First-principles data

harmonic transition-state theory on r²SCAN+rVV10//rev-vdW-DF2 run on reaction Al(CH3CH(CH2)CH3)(Cp)* → Al(CH3CH(CH2)CH3)* + (Cp)* on Al-terminated θ-CuAl2(001) (remark: the same calculation in rev-vdW-DF2 missed its lab check on barriers; the path may not begin at the reactant's pose; no saddle was found on the path) finished: log10 of the backward rate constant in s⁻¹ (300 °C, per site at unit coverages) = 9.7
optB88-vdW//rev-vdW-DF2 run on adsorbed AlF2 on Al/Ir-terminated IrAl(110) (remark: the same calculation in rev-vdW-DF2 missed its lab check) finished: formation energy (against Al(s), HF(g) and H2(g)) = -4.87 eV
ωB97M-V/SMD//B3LYP-D4 run on breaking of the silicon-silicon bond in Si(OH)3-SiH2OH (a molecular model of silicon) by the F⁻ ion in water, 1 M etchant, 3 more waters treated explicitly, associative channel (remark: this method missed its lab check) finished: Gibbs energy of the reactant complex relative to the separated reactants (25 °C) = 9.9 kJ/mol, Gibbs energy of the first transition state relative to the separated reactants (Si-F forms, 25 °C) = 32.6 kJ/mol, Gibbs energy of the first intermediate relative to the separated reactants (adduct, 25 °C) = 21.5 kJ/mol, Gibbs energy of the second transition state relative to the separated reactants (Si-Si breaks, 25 °C) = 55.2 kJ/mol, Gibbs energy of the second intermediate relative to the separated reactants (with the bond broken and a new group on the center, 25 °C) = 28.8 kJ/mol, Gibbs energy of the third transition state relative to the separated reactants (H transfer, 25 °C) = 33.5 kJ/mol
DD-r²SCAN run on Si2N2O (Cmc21), vacancy of N, net spin 1 μB at charge 0 and 0 μB at charge -1 (remark: the same atoms are lower as another defect; such values missed their lab check) finished: vertical emission energy if radiative (electron capture at charge 0) = 2.01 eV, vertical photoionization energy (electron release from charge -1) = 4.74 eV, vertical emission energy if radiative (hole capture at charge -1) = 3.31 eV, vertical photoionization energy (hole release from charge 0) = 6.04 eV
r²SCAN+rVV10 with HSE06 band edges + a hydrogenic model with r²SCAN's band mass run on 3R-molybdenum disulfide (R3m), phosphorus substitutional on sulfur, substitutional site 3a, coordination number 3 with Mo ligands, mean bond length at the site 2.40 Å (remark: this method missed its lab check) finished: transition level above valence band (0/-1) = 0.08 eV, transition level below conduction band (0/-1) = 1.34 eV
r²SCAN on HSE06 geometries run on bixbyite indium oxide, indium vacancy defect, charge 0, spin 1/2, on the In site with 6 O at a mean 2.19 Å, about C2 symmetry, nucleus: O with 1 O at 1.31 Å and 1 In at 2.47 Å, with the most spin, mean of 2 alike (remark: in a test radical the isotropic part was over 25% off the all-electron value) finished: isotropic ¹⁷O hyperfine coupling a = -70.5 MHz, axial ¹⁷O hyperfine coupling b (A∥ = a + 2b) = -81.6 MHz
r²SCAN run on TlCu2S2 (I4/mmm) finished: lattice constant a = 3.763 Å, lattice constant c = 13.601 Å; vs observed: a = 3.777, c = 13.379 Å (diffraction)
rev-vdW-DF2 on r²SCAN+rVV10 geometries run on amorphous SiOCN with 11 at.% H (Si40O40N18C10H14 model), reaction Si-C + H2O → Si-OH + H-C of one molecule with one Si-C bond, lowest of all such bonds tested (remark: the same calculation in r2SCAN+rVV10 missed its lab check on reaction energies; the glass is a bond-switching model) finished: reaction energy (from the free gas and the empty glass, negative if favourable) = -2.58 eV
a collision-limit estimate on r²SCAN-D4//PBE0-D3(BJ) run on the gas-phase reaction SeHEt → SeH + Et (remark: not checked against measurements) finished: log10 of an upper bound on the high-pressure rate constant in s⁻¹ (200 °C) = -8.6, log10 of an upper bound on the high-pressure rate constant in s⁻¹ (300 °C) = -4.0, log10 of an upper bound on the high-pressure rate constant in s⁻¹ (400 °C) = -0.7
DFT-LDA run on polar orthorhombic ZrO2 with Ge substituting for 3.12% of the cations, unstressed, a single quasi-random Zr31GeO64 supercell, uniform P reversal in which polar and spacer layers trade places (remark: the same calculation in r2SCAN+rVV10 missed its lab check; real films switch at far lower fields) finished: intrinsic coercive field from the path's steepest slope (forward) = 8.9 MV/cm, intrinsic coercive field from the path's steepest slope (backward) = 9.0 MV/cm
r²SCAN+rVV10 run on hydroxylated (-111) surface of monoclinic ZrO2, bearing 4.5 bridging OH groups per square nanometre, reaction O-H* + (O)2Zr(C5H5)(NMe2)* → (O)3Zr(C5H5)* + HNMe2 (later ligand exchange; following O-H* + ZrCp(NMe2)3 → O-Zr(C5H5)(NMe2)2* + HNMe2 and then O-H* + O-Zr(C5H5)(NMe2)2* → (O)2Zr(C5H5)(NMe2)* + HNMe2; the grafted Zr is bonded to three O of the surface), 1.33 nm² slab cell (remark: not checked against measurements) finished: reaction energy (to the separated products) = 1.47 eV, reaction energy (to the adsorbed products, before desorption) = 0.39 eV, desorption energy of the gaseous product = 1.08 eV
a collision-limit estimate on ωB97M(2)//PBE0-D3(BJ) run on gas-phase reaction CdH2 → CdH + H (remark: not checked against measurements) finished: log10 of an upper bound on the high-pressure rate constant in s⁻¹ (200 °C) = -16.4, log10 of an upper bound on the high-pressure rate constant in s⁻¹ (300 °C) = -10.6, log10 of an upper bound on the high-pressure rate constant in s⁻¹ (400 °C) = -6.5
optB88-vdW//rev-vdW-DF2 run on reaction Ta(N(CH3)2)(NH2)* → Ta(N(CH3)2)(NH)* + H* on N-terminated ε-TaN(10-11) (remark: the same calculation in rev-vdW-DF2 missed its lab check) finished: activation barrier from the adsorbed reactant = 0.92 eV
rev-vdW-DF2//r²SCAN+rVV10 run on adsorbed AsH3 on clean anatase-TiO2(101), molecular adsorption, coverage 0.86 nm⁻² (remark: not checked against measurements) finished: adsorption energy (negative if bound) = -0.47 eV
r²SCAN run on iridium (Ir) (Fm-3m), substrate-free layer, 0.39 nm thick, parallel to the (100) plane, 2-layer slab at 300 K, current in the [011] direction (remark: not checked against measurements; the relaxation wasn't fully converged; magnetic here, unlike the bulk, perhaps spuriously; functionals differ widely on its moments) finished: ballistic conductance per width (Fermi level shifted by -0.2 eV) = 10.5 G₀/nm, ballistic conductance per width (Fermi level shifted by -0.1 eV) = 10.5 G₀/nm, ballistic conductance per width (Fermi level shifted by +0.1 eV) = 9.70 G₀/nm, ballistic conductance per width (Fermi level shifted by +0.2 eV) = 9.37 G₀/nm
ωB97M-V/C-PCM//B3LYP-D4 run on aqueous cleavage of the As-O bond of As(OH)2-OAs(OH)2 (a cluster model of the native oxide of a III-V compound of As) by acid hydrolysis with H3O⁺, 1 M etchant, 3 more waters treated explicitly, associative channel (remark: this method missed its lab check; in ωB97M-V/SMD it lies below a neighboring minimum, so is no barrier from that side; probably too high, as the hydronium must stay beside the bond) finished: Gibbs energy of the first transition state relative to the separated reactants (As-O forms, 25 °C) = 82.7 kJ/mol, Gibbs energy of the second transition state relative to the separated reactants (As-O breaks and H transfer, 25 °C) = 65.6 kJ/mol
scalar-relativistic Hartree-Fock run on Si + Zr system (two neutral atoms in free space), lowest-lying state found, measured from the free-atom dissociation limit (remark: not checked against measurements) finished: interaction energy (1.8 Å apart) = 3.340 eV, interaction energy (2 Å apart) = 0.807 eV, interaction energy (2.2 Å apart) = -0.379 eV
r²SCAN+rVV10 run on low-k organosilicate glass (SiCOH) with a 1:1 CH3:Si ratio (Si22C22O33H66 supercell), one H2O molecule, solute at rest in its lowest-energy site in one amorphous cell, centred 2.51 Å from the nearest atom of the solute-free host, minimum solute–host separation r(H–O) = 2.07 Å (remark: the glass is a bond-switching model) finished: harmonic wavenumber of the guest with the glass held still (highest mode) = 3770 cm-1, harmonic wavenumber of the guest with the glass held still (2nd highest mode) = 3670 cm-1, harmonic wavenumber of the guest with the glass held still (3rd highest mode) = 1610 cm-1, harmonic wavenumber of the guest with the glass held still (4th highest mode) = 510 cm-1, harmonic wavenumber of the guest with the glass held still (5th highest mode) = 450 cm-1, harmonic wavenumber of the guest with the glass held still (6th highest mode) = 410 cm-1
HSE06 on r²SCAN geometries run on underdense amorphous InGaZnO4 of density 5.53 g/cm³, Ga atom (bonded to 4 O; 3.43 Å from the defect) at an O vacancy holding one H (charge +1; as H on metal; the missing O was bonded to 4 In; nearest metals In at 2.2 Å, In at 2.3 Å, In at 2.5 Å, In at 2.5 Å and Ga at 3.5 Å) (remark: such values missed their lab check; a learned potential made the glass; the sign means little, as η is near 1) finished: quadrupole coupling C_Q of ⁷¹Ga = 12.8 MHz
GGA-PBEsol run on aluminum-doped Hf0.5Zr0.5O2, antipolar orthorhombic phase (Pbca), 6.25% of cation sites doped, 1.56% of oxygen sites vacant as compensation, εxx = εyy = +2% referred to the polar phase's (001) plane, this phase's own lowest-energy orientation, one SQS realization, Hf15Zr15Al2O63 (remark: not checked against measurements) finished: shortest edge of the pseudocubic cell = 4.913 Å, middle edge of the pseudocubic cell = 5.115 Å, longest edge of the pseudocubic cell = 5.335 Å
HSE06 on r²SCAN geometries run on non-crystalline In–Ga–Zn oxide with [In]:[Ga]:[Zn] = 1:1:4, Zn atom (bonded to 4 O; 3.78 Å from the defect) at an O vacancy holding one H (charge +1; as H on metal; the missing O was bonded to 1 Ga and 3 Zn; nearest metals Ga at 1.7 Å, Zn at 1.9 Å, Zn at 2.5 Å, Zn at 2.6 Å and Zn at 3.2 Å) (remark: such values missed their lab check; a learned potential made the glass; includes a lasting rearrangement of the glass) finished: quadrupole coupling C_Q of ⁶⁷Zn = 11.9 MHz
DD-RSH-CAM run on rhombohedral barium titanate, iron substitutional on barium finished: distance from the Fe atom to its nearest neighbour, O (charge -2) = 2.05 Å, displacement of the Fe atom from the lattice site (charge -2) = 1.15 Å
r²SCAN run on rhodium aluminide (RhAl) (Pm-3m), substrate-free layer, 1.05 nm thick, parallel to the (110) plane, 5 atomic planes, ordered array of 8 H adatoms per nm² on the upper surface finished: density of states at the Fermi level (per atom of the conductor) = 0.281 states/(eV atom)
r²SCAN run on PZT 50/50 (Pb2ZrTiO6) (R3m), silicon substitutional on oxygen, occupying the 9b position, with site-to-neighbor distances to 1 Ti and 1 Zr averaging 2.05 Å finished: Bader charge of the Si atom (defect charge +4) = 1.79 e, Bader charge of the Si atom (defect charge +2) = 1.22 e, Bader charge of the Si atom (defect charge -2) = -0.98 e